DFT-PBEsol gives the (101) L10 FePt surface (thickness t = 13.1 Å) a magnetic moment per atom of 1.6 μB per atom. DFT (LDA) predicts that the (001) facet of VO2(R) (thickness t = 5.7 Å) has a magnetic moment per atom of 0.3 μB per atom. vdW-DF-C09 gives TiBrCl [P4/nmm, No. 129] a magnetic moment per atom of 0.7 μB per atom. As measured, Ni (Fm-3m) has a saturation moment per atom of 0.62 μB (experimental value quoted from the CRC Handbook). DFT-r2SCAN predicts that Ni [Fm-3m] has a magnetic moment per atom of 0.8 μB per atom.